First-principles data

## phosphonium bromide (P4/nmm)
HSE06+D3 results
calculated minimum direct energy gap: 5.470 eV
hole eff. mass (directional harmonic avg.): 2.189 m_e

## BN (F-43m)
hybrid DFT (HSE06) results
calculated widest band gap in the vicinity of the Fermi level: 5.800 eV
calculated gap between the highest occupied and lowest unoccupied levels: 5.800 eV
measured: band gap = 6.2 eV (zinc blende, soft x-ray emission spectroscopy)

## YPd5Sn (P4/mmm), neutral point defect Y_{Sn}, 28-atom cell, from the pure elements
hybrid DFT (HSE06) results
remark: doubtful: it includes the strain energy of another functional's geometry
formation enthalpy: 0.58 eV

## IrGeSe, slab model of the (001) surface, about 14 Å thick (on the ordered crystal's own axes), with Te for the outermost Se
DFT (LDA) results
remark: doubtful: the average over energy may be far from the value at the Fermi level itself, and can even change the other way
average DOS within approximately ±0.2 eV of the Fermi level: 0.255 states/eV per atom

## ordered W0.25Mo0.75Se1.75Te0.25 (Pm), neutral point defect Se_{Mo} (next to 4 Se and 2 Te), 24-atom cell, from the pure elements
r2SCAN+rVV10 results
formation enthalpy: 4.84 eV

## RhPd8 (I4/mmm), neutral point defect Rh_{Pd} (next to 10 Pd and 2 Rh), 27-atom cell, Rh-rich
DFT (r2SCAN) results
formation enthalpy: 0.30 eV

## RhTeBr (C2/m), 2D slab, 2 layers
HISS+SOC results
calculated E_g: 2.06 eV

## La2AuGa7 (P-4m2), neutral point defect C_{i}, 30-atom cell
HSEsol results
average DOS within approximately ±0.4 eV of the Fermi level: 0.238 states/eV per atom

## Ba2PdSn6 (P-3m1), (10-10) surface plane, 11.9 Å film
r2SCAN+SOC results
workfunction: 2.93 eV

## CaBe2P2 (P-3m1), (10-11) surface plane, 8.7 Å film
rSCAN results
remark: doubtful: it includes the strain energy of another functional's geometry
surface energy σ: 0.51 J/m²

## CoPdCuSn (P3m1)
hybrid DFT (HSE06) results
calculated E_g: 0.00 eV

## melilite-type Ba2CuGe2O7
vdW-DF2 results
net magnetic moment μ: 0.08 Bohr magnetons per atom

## NiFe2Se4 (C2/m)
DFT (PBEsol) results
average DOS within approximately ±0.2 eV of the Fermi level: 0.781 states/eV per atom
spin polarization near E_F: 5.96 %
largest local magnetic moment (spin contribution): 0.706 μB

## TiTaCo2Al4 (Pmm2), point defect Mo_{Ta}, 1 in 4
AM05 results
remark: doubtful: it includes the strain energy of another functional's geometry
substitution energy E_sub: -0.18 eV

## InGa2As2Sb (Cm)
hybrid DFT (HSE06) results
calculated widest band gap in the vicinity of the Fermi level: 0.609 eV
calculated gap between the highest occupied and lowest unoccupied levels: 0.609 eV

## Ca2MgZn4Al3 (P-4m2), neutral point defect Vac_{Zn} (site 1 of 3), 30-atom cell
DFT (PBEsol) results
average DOS within approximately ±0.4 eV of the Fermi level: 0.447 states/eV per atom